Simulation summary

We ran DFT (r2SCAN) on a pair of As_Zn and Zn_As antisite defects in zinc arsenide ZnAs2 [P21/c, No. 14] (charge: 0) and found that its formation energy of a close antisite pair is 2.32 eV.
We ran DFT (r2SCAN) on an intermetallic ScFe4Al(111) slab [F-43m, No. 216] (terminated by Sc over 3 Fe and, on the other side, terminated by Fe over Al) and found that its surface energy γ̄ (mean of top and bottom surfaces) is 2.03 J m-2 and its average isotropic surface stress (positive = tensile) is 1.9 N/m.
We ran DFT (r2SCAN) on the (101) surface of CaAuZnSi2 [I-4m2] (ending in Zn over Si) and found that its workfunction is 4.5 eV.
When a La6SiP2Se3(001) slab [C2/m, No. 12] (terminated by half a plane of Si over La) is calculated with r2SCAN+rVV10, the workfunction is 3.3 eV.
We ran r2SCAN with HSE06 band edges on a calcium-on-zinc antisite defect (Ca(Zn)) in calcium zinc fluoride CaZnF4 [I41/a, No. 88] and found that its unpaired-electron count n_unp at a net charge of +1 is 1 and its unpaired-electron count n_unp at a net charge of 0 is 0.00.
We ran r2SCAN+rVV10 on the (013) surface of (O2)PdF5 [P1] (ending in F (out of (O2)PdF5) over O2PdF4 (out of (O2)PdF5) and (O2)PdF5) and found that its surface energy γ̄ (mean of top and bottom surfaces) is 0.26 J m-2 and its average isotropic surface stress (positive = tensile) is -0.3 N/m.
When a Sc2ZnO4 spinel(100) slab (terminated by half a plane of Zn over Sc2O4, from the bulk band edges) is calculated with DFT (r2SCAN), the ionization energy is 5.9 eV.
We ran DFT (r2SCAN) on a (100) slab of magnesium niobium sulfide MgNb2S4 [Pnnm, No. 58] (terminated by 2 S over MgNb2) and found that its average surface stress (f_xx + f_yy)/2 (positive in tension) is 0.6 N/m.
When a ZnYAsO(102) slab [P4/nmm, No. 129] (terminated by ZnO over As, from the bulk band edges) is calculated with hybrid DFT (HSE06), the ionization energy is 4.4 eV.
We ran hybrid DFT (HSE06) on Bi on Y's site in YBiO4 [P2/c] (remark: further charges may be stable) and found that its (2+/0) charge transition level above the VBM is 1.14 eV and its (2+/0) charge transition level below the CBM is 1.02 eV.
When a (10-11) slab of yttrium fluoride YF3 [P-3c1, No. 165] (terminated by 2 F over F) is calculated with DFT (r2SCAN), the theoretical surface bandgap E_g is 6.77 eV.
We ran r2SCAN+U on NiZnP4O12 [C2/c, No. 15] and found that its volume is 12 A^3/atom. Experiment gives it a volume of 11.65 Å³/atom (diffraction).
When a scandium vacancy (V(Sc)) in wolframite-type TaScO4 (in the growth that favours it most) is calculated with r2SCAN with HSE06 band edges (remark: further charges may be stable), the formation energy for E_F in the middle of the band gap is 1.93 eV.
We ran r2SCAN with HSE06 band edges on Nb on Hf's site in HfZr3O8 [P1] and found that its 300 K emission peak width (FWHM) for capture of a VBM hole by the 0 charge state is 0.63 eV.
When interstitial hydrogen (H(i)) in magnesium tantalum nitride Mg2TaN3 [C2/m, No. 12] is calculated with r2SCAN with HSE06 band edges, the (+/0) charge transition level above the VBM is 2.13 eV and the (+/0) charge transition level below the CBM is 0.00 eV.
When a HgCu2SiSe4(101) slab [I-42m, No. 121] (terminated by half a plane of Hg over Se) is calculated with DFT (r2SCAN), the average surface stress (f_xx + f_yy)/2 (positive in tension) is -0.3 N/m.